Simulation summary

compound; space group; case; experiment; functional; result
GeCF8; F-43m; -; -; HSE06; theoretical smallest direct band-gap energy E_g,dir 8.52 eV
NbCu3S4; P-42m; -; -; PBE; net magnetic moment μ 0.00 μ_B/atom
CuOHF; Pna2_1; -; -; PBE0; PBE0 band gap 4.47 eV
Be2CaN2; I4/mcm; -; -; r2SCANh; formation energy -1.28 eV/atom
Sb2O5; C2/c; -; -; r2SCAN+rVV10; "G-modulus 91 GPa; Young's modulus E 229 GPa"
MnNiSe2; P-3m1; -; -; HSE06; theoretical smallest direct band-gap energy E_g,dir 1.69 eV
FrIF; R-3m; -; -; HSE06; theoretical smallest direct band-gap energy E_g,dir 3.25 eV
ZnGeO3; Aem2; -; -; r²SCAN; "crystal density 4.14 g/cm3; decomposition energy ΔE_d (compound minus competing phases) 77 meV atom⁻¹; E_coh per atom 4.47 eV/atom"
AlCo4Sc3; I4/mmm; -; -; r²SCAN; "relative volume expansion due to spin polarization 3.40 %; magnetic deformation Σ_M 0.92 %"
NaFe3O5; P21; -; -; PBE; volume per atom 14.6 Å^3/atom
CoNaK2Cl6; I4/m; -; -; r2SCAN+rVV10; "crystal density 2.65 g/cm3; decomposition energy ΔE_d (compound minus competing phases) 22 meV atom⁻¹; E_coh per atom 3.30 eV/atom"
KY2CuS4; Cmcm; -; -; r²SCAN; formation energy -1.93 eV/atom
MnCuLiSe2; I-4; -; -; r²SCAN; "crystal density 4.65 g/cm3; decomposition energy ΔE_d (compound minus competing phases) 43 meV atom⁻¹; E_coh per atom 3.56 eV/atom"
SnHf2Se5; Pmmn; -; -; r2SCAN+rVV10; theoretical band gap 1.30 eV
rock-salt YS; Fm-3m; -; -; r²SCAN; formation energy -2.26 eV/atom
MgNiMn2F8; P2; -; -; PBE; "crystal density 3.89 g/cm3; decomposition energy ΔE_d (compound minus competing phases) 46 meV atom⁻¹; E_coh per atom 4.41 eV/atom"
PbCs2O3; Cmcm; -; -; r²SCAN; ε_elec from r2SCAN 3.70
Hg4SF2; Pnn2; -; -; r2SCAN+D4; net magnetic moment μ 0.00 μ_B/atom
Bi2O3; R-3c; no spin; Bi2O3 (P-421c): volume = 16.88 Å³/atom (diffraction); r²SCAN; volume per atom 16.2 Å^3/atom
TiCrN2; Imm2; -; -; PBE; volume per atom 8.8 Å^3/atom
ScInSe2; R-3m; -; -; r²SCAN; net magnetic moment μ 0.00 μ_B/atom
CsCuCd2Se3; Ama2; -; -; a learned potential, on a structure that the potential relaxed and DFT didn't; "MLIP-relaxed volume (no DFT relaxation) 27.69 Å^3/atom; energy of formation ΔE_f from a machine-learned interatomic potential at the geometry optimized with that potential rather than DFT -0.782 eV/atom; MLP-predicted formation energy with respect to competing phases for a structure relaxed by the MLP only, without DFT 49 meV atom⁻¹"
Au3K2RbAs2; R-3m; -; -; r2SCAN+rVV10; compression modulus 29 GPa
thortveitite-type Mg2As2O7; C2/m; -; density = 4.004 g/cm³ (thortveitite type, X-ray density); HSE06; "theoretical smallest direct band-gap energy E_g,dir 5.58 eV; crystal density 3.96 g/cm3; decomposition energy ΔE_d (compound minus competing phases) -4 meV atom⁻¹"
NbUO4Cl2; P2_1/m; -; -; r2SCAN+rVV10; "maximum on-site magnetic moment 0.84 μB; saturation magnetic polarisation J_s 0.00 T; FM stabilisation energy against the most favourable competing order -1 meV per magnetic atom"
Y3ScO6; R-3; -; -; r2SCANh; net magnetic moment μ 0.00 μ_B/atom
RbSbBr6; R-3; -; -; r2SCAN+rVV10; volume per atom 32.5 Å^3/atom
Ni7O8; Fm-3m; -; -; r2SCAN+U+rVV10; formation energy -1.16 eV/atom
CrO2F2; Fdd2; compare: mixture; -; PBEsol against the same mixture; PBEsol decomposition energy ΔE_decomp (compound minus competing-phase mixture) -151 meV atom⁻¹
BiAgK2; Cmcm; -; -; DD-r2SCANH with spin-orbit coupling; energy by which the lowest direct gap exceeds the band gap with the DD-r2SCANH functional 0.17 eV
Ni3K2S4; Fddd; -; -; HSE06; theoretical band gap 2.17 eV
SnBaAs; P4/nmm; -; -; r²SCAN; net magnetic moment μ 0.00 μ_B/atom